First-principles data

Formula & Space group & System & Method & Remark & Result & expt. \\
\hline
Pt6GaPb & P4/mmm & +0.5% biaxial strain in the (100) plane & DFT-PBE & - & volume per atom 16.5 Å³/atom & - \\
ordered Ta$_{0.5}$Nb$_{0.5}$As$_{0.5}$P$_{0.5}$ & Imm2 & +1.6% equibiaxial strain in (001) & DFT-PBE & - & electronic DOS in a window of about ±0.2 eV centered on the Fermi energy 0.182 states/eV per atom; energy relative to the unstrained structure 8.716 meV/atom; mean in-plane stress σ$_∥$ (positive = tensile) 5.267 GPa & - \\
BeZn3S4 & P3m1 & - & SevenNet-0 (machine-learned potential) & without LO-TO splitting & highest optical phonon frequency at Γ 575 1/cm & - \\
AgCuAl$_2$ & P$\bar{6}$m2 & -1% equibiaxial strain in (0001) & DFT-PBE & - & volume per atom 15.3 Å³/atom & - \\
Ta$_2$O$_5$ & Cmmm & -0.5% equibiaxial strain in (001) & mBJ & - & theoretical band-gap energy 3.58 eV & unstrained Ta2O5 (Amm2): band gap 4.0 eV (powder, diffuse reflectance) \\
Pb2FeTaO6 & Fm-3m & - & vdW-DF-C09 & - & maximum atom-resolved spin moment 3.967 μ_B & Pb2FeTaO6 (alloy, R3m): ordered moment 3.08 μB (for Fe, 10 K, neutron powder diffraction) \\
ordered GaSb$_{0.5}$PAs$_{0.5}$ & Imm2 & keeping the Ga$_2$AlP$_2$As lattice & DFT-PBEsol & - & electronic DOS in a window of about ±0.2 eV centered on the Fermi energy 0.408 states/eV per atom & - \\
GaAlN2 & R3m & R3m order with 38% unlike pairs & DFT-r2SCAN & - & cell parameter a 3.135 Å; cell length c 61.45 Å; theoretical density 4.750 g/cm³; mean nearest-neighbour (NN) spacing 1.905 Å & - \\